Simulation summary

We ran DFT (r2SCAN) on Gd8K8O13N3H3 in No. 166 and found that its volume per atom is 15.7 Å3/atom.

When Pt7Ni2 in No. 139 is calculated with DFT (r2SCAN), the volume per atom is 14.4 Å3/atom.

When Bi3Sr8SbTe2 in No. 6 is calculated with r2SCAN+rVV10, the volume per atom is 40.4 Å3/atom.

When Ti2V3CrB2C4 in Amm2 is calculated with DFT (PBEsol), the volume per atom is 9.1 Å3/atom.

We ran r2SCAN+rVV10 on Zn2InGa2As3Te2 in C2 and found that its volume per atom is 25.7 Å3/atom.

When NdSbTe in P4/nmm is calculated with r2SCAN+rVV10, the volume per atom is 29.7 Å3/atom.

We ran DFT (r2SCAN) on Sc2YGe6SbTe12 in No. 12 and found that its volume per atom is 30.5 Å3/atom.

We ran DFT (r2SCAN) on FeMn2N3 in No. 15 and found that its volume per atom is 10.6 Å3/atom.

We ran DFT (r2SCAN) on AlCo4Fe6Mn in No. 51 and found that its volume per atom is 11.8 Å3/atom.

When CrSr4O6 in No. 167 is calculated with DFT (r2SCAN), the volume per atom is 14.5 Å3/atom.

When SnRuCoMn in No. 216 is calculated with DFT (r2SCAN), the volume per atom is 14.5 Å3/atom.

We ran DFT (r2SCAN) on ScAc2N3 in No. 15 and found that its volume per atom is 18.7 Å3/atom.

When zinc sulphide in No. 205 is calculated with r2SCAN+rVV10, the volume per atom is 17.9 Å3/atom. Experiment gives ZnS (P63mc) a volume of 19.81 Å³/atom (diffraction).

When Ir2Mo in No. 63 is calculated with DFT (r2SCAN), the volume per atom is 14.5 Å3/atom.

When In2RhMg in No. 63 is calculated with DFT (r2SCAN), the volume per atom is 20.0 Å3/atom.

We ran r2SCAN+rVV10 on Zn4Te3Se in No. 215 and found that its volume per atom is 26.6 Å3/atom.

We ran DFT (r2SCAN) on HfSnO4 in Cmmm and found that its volume per atom is 12.3 Å3/atom.

We ran DFT (r2SCAN) on FeTcTi2 in No. 123 and found that its volume per atom is 14.2 Å3/atom.

We ran DFT (r2SCAN) on ZnAlAsTe in Pmn21 and found that its volume per atom is 25.5 Å3/atom.

When Ti9Mg6N16 in No. 12 is calculated with DFT (r2SCAN), the volume per atom is 10.0 Å3/atom.

When Sc12CsSe15 in No. 189 is calculated with DFT (r2SCAN), the volume per atom is 25.5 Å3/atom.

We ran DFT (r2SCAN) on MoTl2O6 in No. 15 and found that its volume per atom is 13.2 Å3/atom.

When ReW6MnSe16 in No. 38 is calculated with r2SCAN+rVV10, the volume per atom is 20.7 Å3/atom.

When Bi4Ti3O12 in I-43d is calculated with DFT (r2SCAN), the volume per atom is 16.6 Å3/atom. As measured, Bi4Ti3O12 (Fmmm) has a volume of 12.97 Å³/atom (diffraction).

When Pd3LaO4 in No. 223 is calculated with DFT (r2SCAN), the volume per atom is 12.9 Å3/atom.

We ran r2SCAN+U on VBO4 in P3121 and found that its volume per atom is 11.8 Å3/atom.

When NaAg2Mg2Ga3S8 in Pc is calculated with hybrid DFT (HSE06), the volume per atom is 22.5 Å3/atom.

When copper(II) molybdate in No. 11 is calculated with r2SCAN+rVV10, the volume per atom is 12.8 Å3/atom. In experiments on CuMoO4 (P-1), the volume is 12.68 Å³/atom (diffraction).

We ran DFT (r2SCAN) on GaSc2As in No. 63 and found that its volume per atom is 20.4 Å3/atom.

When PaSc2KS4 in No. 166 is calculated with DFT (r2SCAN), the volume per atom is 20.9 Å3/atom.

When PbZrHf2B5 in No. 187 is calculated with DFT (PBEsol), the volume per atom is 12.3 Å3/atom.

We ran DFT (r2SCAN) on Ni16Mo6As7 in No. 225 and found that its volume per atom is 12.4 Å3/atom.